{"formula": "cubic Ag2Se", "sg": "Fm-3m, No. 225", "xc": "PBEsol0", "remark": "doubtful: the run may have ended in a false, metastable or unconverged electronic or spin state", "calculated bandgap [eV]": 0.52, "experiment": "Ag2Se (orthorhombic, P212121): band gap 0.15 eV"}
{"formula": "cubic ZnO", "sg": "F-43m, No. 216", "xc": "HSE06@PBE", "calculated bandgap [eV]": 2.44, "experiment": "band gap 3.27 eV (zinc blende)"}
{"formula": "CdZnSe2", "sg": "P-3m1", "xc": "HSE06", "calculated bandgap [eV]": 1.89, "experiment": "CdZnSe2 (alloy, F-43m): band gap 2.1 eV (experimental value quoted from Adachi's 2009 compilation)"}
{"formula": "trigonal In2AlAs3", "sg": "P3m1, No. 156", "xc": "HSE06@PBE", "calculated bandgap [eV]": 0.87}
{"formula": "monoclinic HfSSe", "sg": "P2/m, No. 10", "case": "ε_biax = +1.5% in the (100) plane", "xc": "HSE06", "calculated bandgap [eV]": 1.23}
{"formula": "orthorhombic Mn3FePd3Ni", "sg": "Imm2, No. 44", "case": "+3% strain applied along the [100] axis", "xc": "PBE", "remark": "not the ground state", "calculated bandgap [eV]": 0.00}
{"formula": "monoclinic Hf2Ti3Mo3N8", "sg": "Pm, No. 6", "case": "+1% strain applied along the [001] axis", "xc": "PBE", "calculated bandgap [eV]": 0.00}
{"formula": "orthorhombic AuCdPb8", "sg": "C222, No. 21", "xc": "RPBE", "calculated bandgap [eV]": 0.00}